First-principles data

Na₂BaMnV₂O₈ [P3̄], (101̄2)-oriented surface by r2SCAN+U => surface energy 0.64 J/m²
chalcopyrite copper indium sulfide by HSE06+D3 => atomic volume 20.6 Å3/atom; vs measured: volume = 21.22 Å³/atom (diffraction)
K₃AuTe [Cmcm] by HSE06 => calculated minimum direct band gap 2.27 eV, calculated E_gap with SO coupling 2.13 eV
Ca3Bi2Te6 [R-3m] by r2SCAN+rVV10 => hydrogenic donor binding energy 7.1 meV, donor Bohr radius 38.8 Å, total (electronic + ionic) dielectric constant ε0 for screening of a point charge 26.5
WMnB2 [Amm2], (111) surface by r²SCAN => surface energy 2.71 J/m²
CuHg₂BS₄ [I4̄] by r²SCAN => G 30 GPa, tensile modulus 79 GPa
Cs₂NaMoCl₆ double perovskite [Fm3̄m] by r2SCAN+U+rVV10 => volumetric mass density 3.56 g cm⁻³, decomposition energy ΔEd (compound minus competing phases) -31 meV atom⁻¹
ScGa [Cmcm] by r²SCAN => formation energy from the elements -0.68 eV atom⁻¹
BeGeN₂ [Pna2₁] by r²SCAN => atomic volume 9.2 Å3/atom
Ti₂VMo₂ [R3̄m] by PBEsol => formation energy from the elements -0.07 eV atom⁻¹
CsAu₃Si₂ [P6/mmm] by r²SCAN => volumetric mass density 9.60 g cm⁻³, decomposition energy ΔEd (compound minus competing phases) 182 meV atom⁻¹, crystal binding energy relative to isolated atoms 3.47 eV atom⁻¹, Fermi-level density of states 0.37 per eV per atom
orthorhombic zirconium(IV) nitride, Co in an interstitial position by r²SCAN => volume change on inserting one Co atom 4.9 Å³, total magnetic moment of the cell with one extra Co atom relative to the pristine cell 0.00 Bohr magnetons
Lu2MgSe4 [Fd-3m] by r²SCAN => formation energy from the elements -1.93 eV atom⁻¹
Gd₃AlO₆ [Cmc2₁] by HSE06, on the structure from r2SCAN => high-frequency dielectric constant 3.68
Cd3BeS4 [I-42m] by r2SCAN+rVV10 => volumetric mass density 4.52 g cm⁻³, decomposition energy ΔEd (compound minus competing phases) 26 meV atom⁻¹, crystal binding energy relative to isolated atoms 3.38 eV atom⁻¹
In₆MoO₁₂ [R3̄], (0001)-oriented surface, against: water by band alignment in DD-RSH-CAM (as a correction to r2SCAN) => CBM energy above the H⁺/H₂ level at pH 7 (DD-RSH-CAM) -0.05 eV, DD-RSH-CAM driving force for water oxidation at pH 7 3.34 eV, limiting driving force for water splitting at pH 7 (DD-RSH-CAM) -0.05 eV
barium hexagallate [P6₃mc] by HSE06 => calculated energy gap 4.09 eV
RuSi26C27 [F-43m] by r²SCAN => G 194 GPa, tensile modulus 452 GPa
Y₂Ru₅Ga₉ [I4/mmm] by r²SCAN => atomic volume 15.7 Å3/atom
Ba₄As₃ [I4̄3d] by r²SCAN => net magnetization 0.05 μ_B/atom
RuBe₇Ge₈As₁₆ [P1], (001)-oriented surface by r²SCAN (remark: may be polar) => surface energy 0.77 J/m²
KPbIO₆ [P312], (0001)-oriented surface by r²SCAN (remark: may be polar) => surface energy 0.73 J/m²
Ni₅ZnGa₂ [Cmmm] by r²SCAN => bulk modulus B0 188 GPa
CuGeAsTe [Pca21] by r²SCAN => net magnetization 0.00 μ_B/atom